First-principles data

Within r2SCAN+rVV10, ZnCl2·3H2O [P-1, no. 2] is found to have a cell volume per atom of 12 Å^3/atom. Measurements on it find a volume of 12.12 Å³/atom (100 K, diffraction).

Hf5CoRh4 [P4/mmm] was studied in DFT-r2SCAN, where its cell volume per atom equals 17 Å^3/atom.

Within r2SCAN+rVV10, RbAuPaSe3 [Cmcm, no. 63] is found to have a cell volume per atom of 28 Å^3/atom.

Within DFT-r2SCAN, Y2Rh5Zn5 [Pmmm, no. 47] is found to have a cell volume per atom of 16 Å^3/atom.

CsRuRhP2 [I-4m2, no. 119] was studied in DFT-r2SCAN, where its cell volume per atom equals 23 Å^3/atom.

CsK2AcCl6 [P21/c, no. 14] was studied in r2SCAN+rVV10, where its cell volume per atom equals 36 Å^3/atom.

Within DFT-r2SCAN, TmNiGe3 [Cmmm, no. 65] is found to have a cell volume per atom of 17 Å^3/atom.

Within DFT-r2SCAN, CaZn2Ga [Amm2, no. 38] is found to have a cell volume per atom of 19 Å^3/atom.

Ni2Zn11 [I-43m] was studied in DFT-r2SCAN, where its cell volume per atom equals 13 Å^3/atom. In experiments on it, the volume is 13.65 Å³/atom (diffraction).

Within DFT-r2SCAN, SrMn3Al9 [C2/m, no. 12] is found to have a cell volume per atom of 17 Å^3/atom.

Rh2CuInB [P4/mmm, no. 123] was studied in DFT-r2SCAN, where its cell volume per atom equals 13 Å^3/atom.

K4ReN3 [C2/c, no. 15] was studied in DFT-r2SCAN, where its cell volume per atom equals 23 Å^3/atom.

Mg2Ni3Rh [P63/mmc] was studied in DFT-r2SCAN, where its cell volume per atom equals 13 Å^3/atom.

Within DFT-r2SCAN, Nb2RuAu [P4/mmm, no. 123] is found to have a cell volume per atom of 16 Å^3/atom.

InVO2 [C2/m, no. 12] was studied in r2SCAN+U, where its cell volume per atom equals 13 Å^3/atom.

K2Cu5(OH)4Cl8·2H2O [Pc, no. 7] was studied in DFT-r2SCAN, where its cell volume per atom equals 15 Å^3/atom. Measurements on K2Cu5H8Cl8O6 (P21/c) find a volume of 15.51 Å³/atom (diffraction).